With hybrid DFT (HSE06), we obtain for BaScTe3 (001) in C2/m (film thickness 8.1 Å) a calculated smallest direct gap of 1.083 eV.

Calculations on AgS2Sb (010) in Pnma (film thickness 9.6 Å) with hybrid DFT (HSE06) yield a calculated smallest direct gap of 2.406 eV. Experiment gives bulk AgS2Sb (miargyrite, monoclinic, Cc) a band gap of 1.72 eV (powder, diffuse reflectance spectroscopy).

Calculations on the (11-20) surface of HgSnSe in P3m1 (10.3 Å film) with hybrid DFT (HSE06) yield a calculated smallest direct gap of 1.372 eV.

With DFT (PBEsol), we obtain for hexagonal H3LaO3 (0001) in P63/m (film thickness 5.7 Å) a calculated smallest direct gap of 4.200 eV.